Simulation summary

Ni5B2 [C2/c] was studied in r2SCAN, where its average volume per atom equals 9.1 Å³ per atom.
orthorhombic SiNF [Pca21, No. 29] was studied in r2SCAN, where its average volume per atom equals 12.0 Å³ per atom.
Na3PO2S2 [Fmm2] was studied in r2SCAN, where its average volume per atom equals 18.3 Å³ per atom. In experiments on Na3PO2S2 (Pbca), the volume is 18.17 Å³/atom (diffraction).
tetragonal magnesium dichloride [I-42d, No. 122] was studied in r2SCAN, where its average volume per atom equals 28.9 Å³ per atom. As measured, MgCl2 (P-3m1) has a volume of 22.68 Å³/atom (diffraction).